With DFT-PBEsol, we obtain for TiZrO4 (space group C2/m, no. 12) (+3% uniaxial strain along [001]) a hole effective mass mh* harmonically averaged over directions of 2.210 m₀, a median ħω of optical transitions of 6.613 eV, an energy difference ΔE with respect to the unstrained lattice of 5.887 meV atom⁻¹ and a uniaxial stress (+ tensile, − compressive) of 4.884 GPa. With hybrid DFT (HSE06), we obtain for TlVBr6 (space group F-43m) (remark: doubtful: two programs disagree under PBEsol) a refractive index at 589 nm of 2.488. Calculations on Ni (space group Pm-3n, no. 223) with DFT (LDA) yield an average DOS within approximately ±0.2 eV of the Fermi level of 2.040 states/eV per atom, an electron spin polarization in an energy window around EF of -70.18 % and a maximum local spin moment of 0.537 μ_B. As measured, Ni (Fm-3m) has an ordered moment of 0.62 μB (for Ni, neutron scattering). With r2SCAN+rVV10, we obtain for Nb5Te4 (space group I4/m, no. 87) an average DOS within approximately ±0.2 eV of the Fermi level of 0.569 states/eV per atom. With DFT (LDA), we obtain for Hf2TlC MAX phase (+3% uniaxial strain along [0001]) an average DOS within approximately ±0.2 eV of the Fermi level of 0.249 states/eV per atom. Calculations on Ga4Al3InAs6Sb2 (space group Cm, no. 8) (+2.4% uniaxial strain along [100], other dimensions held) with hybrid DFT (HSE06) yield a calculated lowest direct band-gap energy E_dir of 0.895 eV, a hole effective mass mh* harmonically averaged over directions of 0.161 m₀, an energy difference ΔE with respect to the unstrained lattice of 5.789 meV atom⁻¹ and a uniaxial stress (+ tensile, − compressive) of 2.930 GPa. With r2SCAN+D3(BJ), we obtain for Ti2SnPtSe8 (space group P2/m, no. 10) an E_f of -0.8 eV per atom. Calculations on Tl2NbO3F (space group I4mm, no. 107) (-0.5% uniaxial strain along [100]) with PET-OMat-S (machine-learned potential) yield a V/N of 18 Å^3/atom. With DFT (r2SCAN), we obtain for AlB2-type CrB2 (+1.5% biaxial strain in the (0001) plane) (remark: doubtful) a lowest ω_opt(Γ) (< 0 if imaginary) of 408.6 cm^-1. With DFT (r2SCAN), we obtain for La4BiSbSe2 (space group P2/m, no. 10) a Debye temperature from elastic constants of 234.4 K. With rVV10, we obtain for C2N2S3 (space group Pnma, no. 62) a shear modulus (VRH average) of 6.84 GPa, an aggregate Young's modulus Y (VRH) of 17.65 GPa and a νH of 0.290. Calculations on C11H17NO3 (space group P1, no. 1) (at 4 GPa) with rVV10 yield an a-axis length of 5.392 Å, a cell parameter along the b axis of 6.298 Å, a unit-cell parameter c of 7.830 Å, a crystallographic density Dx of 1.576 g cm⁻³, an average nearest-neighbor distance of 1.160 Å and a distance from oxygen to the closest atom in its first coordination shell of 1.374 Å. Calculations on ZnPtSn (space group F-43m, no. 216) with MACE-MPA-0 (machine-learned potential) yield a bulk modulus B of 85 GPa. Calculations on Hf4FeCuP2 (space group Pm, no. 6) (+3% uniaxial strain along [001], other dimensions held) with DFT (r2SCAN) yield an average nearest-neighbor distance of 2.488 Å, a distance from hafnium to the closest atom in its first coordination shell of 2.588 Å and a longest Hf bond length in the first coordination shell of 3.073 Å. With DFT (r2SCAN), we obtain for wurtzite GaP (space group P63mc) (at 2 GPa) a hole effective mass mh* harmonically averaged over directions of 0.292 m₀. Experiment gives GaP (F-43m) at ambient pressure a hole mass of 0.5 m_e (mean value). Calculations on Hg7Al (space group Fm-3m, no. 225) with DFT (r2SCAN) yield an average DOS within approximately ±0.2 eV of the Fermi level of 0.263 states/eV per atom. With PET-OMat-S (machine-learned potential), we obtain for InSc4N5 (space group I4/m) (+1.5% biaxial strain in the (001) plane) a V/N of 12 Å^3/atom. Calculations on Pb2Ti2O5 (space group P4/mmm, no. 123) with hybrid DFT (HSE06) yield a V/N of 14 Å^3/atom. Calculations on BeCdHgSe3 (space group Cm, no. 8) with hybrid DFT (HSE06) yield a bulk modulus B of 58 GPa. Calculations on CdBi2S4 (space group C2/m, no. 12) with MACE-MPA-0 (machine-learned potential) yield a shear modulus (VRH average) of 10.62 GPa, an aggregate Young's modulus Y (VRH) of 28.26 GPa, a νH of 0.330, a polycrystalline P-wave velocity of 2.615 km s⁻¹, a speed of sound (shear waves, polycrystal) of 1.317 km s⁻¹ and a Debye temperature from elastic constants of 149.4 K. Calculations on HfZrAl4 (space group F-43m, no. 216) with RPA@r2SCAN yield an E_f of -0.5 eV per atom. With DFT (r2SCAN), we obtain for Al3B3N3P2As (space group P1, no. 1) a V/N of 12 Å^3/atom. Calculations on BaBiSe2F (space group P4/nmm) (+0.5% uniaxial strain along [110]) with DFT (r2SCAN) yield an effective mass of electrons of 0.16 m₀. Calculations on Sn2Pb2GeSTe4 (space group Imm2, no. 44) (-0.5% biaxial strain in the (001) plane) with DFT-PBEsol yield a V/N of 30 Å^3/atom. Calculations on Al7P2As4Sb (space group R3m) (at 4 GPa) with PET-OMat-S (machine-learned potential) yield a V/N of 22 Å^3/atom. Calculations on Mg3Zn3S4Se2 (space group P3m1, no. 156) (-1% uniaxial strain along [1-100]) with r2SCAN50 yield a calculated lowest direct band-gap energy E_dir of 5.675 eV. Calculations on TaF3Br (space group C2/m, no. 12) with rVV10 (remark: doubtful) yield an effective mass of electrons of 4.70 m₀. Calculations on NaCr3O6 (space group Cc, no. 9) with DFT (r2SCAN) yield a total magnetic moment per atom of 0.7 μB per atom. Calculations on Zn2P2O7 (space group P21/c, no. 14) with DFT-PBEsol yield an effective mass of electrons of 0.42 m₀. With optB88-vdW+SOC, we obtain for ZrVS3Se (space group Pm, no. 6) (-1.5% uniaxial strain along [010]) a total magnetic moment per atom of 0.2 μB per atom. With DFT (r2SCAN), we obtain for Sr2Co3O3S2 (space group Pbam, no. 55) (on the lattice of Sr2Fe3O3S2) a total magnetic moment per atom of 0.8 μB per atom. With hybrid DFT (HSE06), we obtain for Ba2Au2Zn (space group C2/m) (+1.6% biaxial strain in the (001) plane) a calculated energy band gap of 0.0 eV.